First-principles data

SrPb5Te6 (space group C2/m), at 3 GPa by HSE06 -> theoretical band gap 1.46 eV
PtAuAl4 (space group P4/mmm) by HSE06 -> theoretical band gap 0.00 eV
In2Al3P4As (space group R3m), constrained to the In2Ga3P4As lattice by r2SCAN -> theoretical band gap 1.01 eV
SrCa3Cl4Br4 (space group Cm) by BLYP -> theoretical band gap 5.02 eV
Y2O2Se (space group I4/mmm) by DD-PBE0 -> theoretical band gap 3.23 eV
BaSiS3 (space group C2/m) by HSE06 -> theoretical band gap 3.92 eV
CdNbPt2 (space group P4/mmm) by r2SCAN-L -> theoretical band gap 0.00 eV
Sr2LuWO6 (space group C2/m) by AM05 -> theoretical band gap 0.00 eV
NaNCO (space group R3m) by HSE06 -> theoretical band gap 5.94 eV
Mg3CdSe4 (space group Cmmm), on the lattice of Mg3ZnSe4 by HSE06 -> theoretical band gap 1.69 eV
Ga2Al3As3Sb2 (space group Imm2), biaxially strained by +1.5% in the (001) plane by r2SCAN+SOC -> theoretical band gap 0.90 eV
ordered Cd0.5Zn0.5Te (space group P-4m2) by GLLB-SC -> theoretical band gap 1.48 eV
Ga2InAsSb2 (space group Imm2), +4.5% uniaxial strain along [001] by AM05 -> theoretical band gap 0.00 eV
BiCuO2 (space group P63/mmc) by CAM-B3LYP -> theoretical band gap 4.51 eV
TiAl3 (space group I4/mmm), on the lattice of CrAl3 by PBEsol -> theoretical band gap 0.00 eV [experiment: unstrained TiAl3 (phase not stated): band gap = 0 eV (metallic, no gap)]
ordered Ba0.25Ca0.75Se (space group P4/mmm), under an applied pressure of 6 GPa by AM05 -> theoretical band gap 1.73 eV
Bi2OS2 (space group Ibam) by HISS+SOC (remark: doubtful: the k-points may have missed a band edge, or a crossing of bands) -> theoretical band gap 1.80 eV [experiment: Bi2OS2 (tetragonal layered, CeOBiS2 type, P4/nmm): band gap = 0.99 eV (powder, diffuse reflectance)]
Hf2CuNi (space group Amm2) by PBEsol -> theoretical band gap 0.00 eV
Bi2Sb4O8S (space group P-1) by AM05 -> theoretical band gap 1.57 eV
Lu2C3N6 (space group R32) by AM05 -> theoretical band gap 3.52 eV
Mg2SnHg3Se3Te3 (space group Cm), constrained to the Mg2ZnHg3Se3Te3 lattice by HISS -> theoretical band gap 1.82 eV
ScInO3 (space group Pmn21) by HSE06 -> theoretical band gap 3.79 eV
MgZn3S2Se2 (space group P3m1) by PBEsol -> theoretical band gap 1.57 eV
ordered Rb2S0.5Se0.5 (space group P4/mmm) by GW (G₀W₀@PBEsol) -> theoretical band gap 3.27 eV